Simulation summary

Compound  Symmetry  System  Method  Result  measured
(11-20) GaIn$_4$As$_5$ surface  No. 160  thickness t = 8.5 Å  r2SCAN meta-GGA  calculated VBM–CBM gap 1.2 eV  In0.8Ga0.2As (alloy, zinc blende, F-43m): band gap = 0.52 eV (film, 300 K, photoluminescence)
BiSb$_2$Au$_3$F$_{18}$  No. 71  -  GGA-PBEsol  theoretical density 4.639 g/cm^3; average distance from each atom to its closest neighbor 1.985 Å; unit-cell parameter a 6.017 Å; b-axis length 8.604 Å; c-axis length 19.16 Å; avg. distance from Sb to its 6 NNs 1.920 Å  -